TaMoCo2 (Cmmm) was studied in r²SCAN, where its transverse speed of sound in a polycrystal equals 2.560 km/s and its elastic Debye temperature equals 362.3 K.
Within GGA-PBEsol, MgTiO3 (Cmcm, no. 63) is found to have a transverse speed of sound in a polycrystal of 4.115 km/s and an elastic Debye temperature of 646.1 K. Measurements on MgTiO3 (R-3) find a Debye temperature of 687 K (from elastic constants, from the density and sound velocities measured by Liebermann). Measurements on MgTiO3 (ilmenite structure, R-3) find a transverse speed of sound of 4.49 km/s (polycrystal).
Pt2Cu3Ag3 (Fmmm) was studied in GGA-PBEsol, where its transverse speed of sound in a polycrystal equals 1.981 km/s and its elastic Debye temperature equals 273.8 K.
Within SevenNet-l3i5 (machine-learned potential), Pd3Pt5Ag (Imm2, no. 44) is found to have a transverse speed of sound in a polycrystal of 1.743 km/s and an elastic Debye temperature of 233.3 K.